Simulation summary

Q: What does MS-B86bl give for Pd2PtSn [No. 123] (-1.5% biaxial strain parallel to (001)) (remark: doubtful: the average over energy may be far from the value at the Fermi level itself, and can even change the other way)?
A: The electronic density of states near the Fermi level (within about 0.2 eV) is 0.306 states/eV per atom.

Task: estimate the PBEsol result for CaAl4O7 (CA2) [No. 15].
Answer: volume 12.4 Å³/atom
As measured, it has a volume of 12.43 Å³/atom (diffraction).

Q: What does r2SCAN give for Ta2Co3Cu [No. 166]?
A: The cell parameter a is 4.784 Å, the unit-cell edge length c is 11.42 Å, the D_calc is 13.25 g cm⁻³, the mean nearest-neighbor separation is 2.480 Å, the minimum first-shell distance around Co is 2.352 Å and the longest Co bond length in the first coordination shell is 2.392 Å.

Task: estimate the PBEsol result for ZnCN2 (zinc carbodiimide) [No. 166] (-1.6% biaxial strain parallel to (11-20)).
Answer: unit-cell edge length c 13.77 Å, D_calc 4.239 g cm⁻³, mean nearest-neighbor separation 1.451 Å, minimum first-shell distance around C 1.230 Å, longest C bond length in the first coordination shell 1.230 Å and strain component in the direction normal to (11-20) 1.742 %

Task: estimate the PBEsol result for Na2CuAg3Cl6 [No. 5] (-1.2% biaxial strain parallel to (100)).
Answer: cell parameter a 12.79 Å, b 5.951 Å, unit-cell edge length c 8.046 Å, D_calc 3.598 g cm⁻³, mean nearest-neighbor separation 2.449 Å and minimum first-shell distance around Na 2.651 Å

Q: What does optB88-vdW give for TeO3 (tellurium(VI) oxide) [No. 167] (-4.5% biaxial strain parallel to (11-20))?
A: The strain-induced change in total energy is 44.07 meV per atom and the ⟨σ∥⟩ (tension positive) is -13.69 GPa.

Task: estimate the r2SCAN+D3(BJ) result for Cd3Hg2S5 [No. 160] (-1% strain applied along the [0001] axis).
Answer: strain-induced change in total energy 0.492 meV per atom and uniaxial stress (tension positive) -0.618 GPa

Q: What does r2SCAN+SOC give for TaTiC2 [No. 59]?
A: The electronic density of states near the Fermi level (within about 0.2 eV) is 0.268 states/eV per atom.

Q: What does HSE12s+SOC give for Pb4SnS3Se2 [No. 44] (-2% biaxial strain parallel to (100))?
A: The volume is 26.5 Å³/atom.

Q: What does PBEsol give for Ti2N [R-3m]?
A: The volume is 12.2 Å³/atom.
Experimentally, Ti2N (I41/amd) has a volume of 12.58 Å³/atom (diffraction).

Task: estimate the HSE06 result for SrLa2ZnO5 [I4/mcm].
Answer: calculated E_gap 4.81 eV

Task: estimate the HSE06 result for Pb4SnTe5 [R-3m] (-2% biaxial strain in the (0001) plane).
Answer: calculated minimum vertical band gap 0.871 eV
Measurements on Pb0.8Sn0.2Te (alloy, Fm-3m) find a band gap of 0.21 eV (300 K, p-type, electrolyte contact, near-surface region, capacitance-voltage extrapolation).

Q: What does MACE-MPA-0 (machine-learned potential) give for Sr8RuRh3 [Pm-3m]?
A: The incompressibility is 26 GPa.

Q: What does r2SCAN+rVV10 give for Ge3In2S6 [No. 160] (using the Ge3Bi2S6 cell parameters)?
A: The electronic density of states near the Fermi level (within about 0.4 eV) is 0.166 states/eV per atom.

Task: estimate the r2SCAN result for In4NAs3 [No. 38].
Answer: lowest zone-center optical phonon frequency (negative if imaginary) 39.20 1/cm

Task: estimate the LAK result for Ni2AuIn [No. 123] (remark: doubtful).
Answer: electronic density of states near the Fermi level (within about 0.2 eV) 0.351 states/eV per atom and Fermi-surface average of vF 3.319 10⁵ m/s